When CsCl-type TiFe is calculated with B3LYP, the bulk modulus is 201 GPa.

When olivine-type Mg2GeSe4 is calculated with r2SCAN+D3, the calculated least direct gap is 2.00 eV. In experiments on it, the band gap is 2.02 eV (orthorhombic, single crystal).

When Pd2ZrGa (space group Fm-3m) is calculated with HSE06, the volume is 16.5 Å³/atom.

When MgB4 (space group Pnma) is calculated with r2SCAN, the lattice constant a is 5.488 Å, the lattice constant b is 4.378 Å and the lattice constant c is 7.380 Å. When it is measured, a = 5.464, b = 4.428, c = 7.472 Å (diffraction, on the paper's own axes).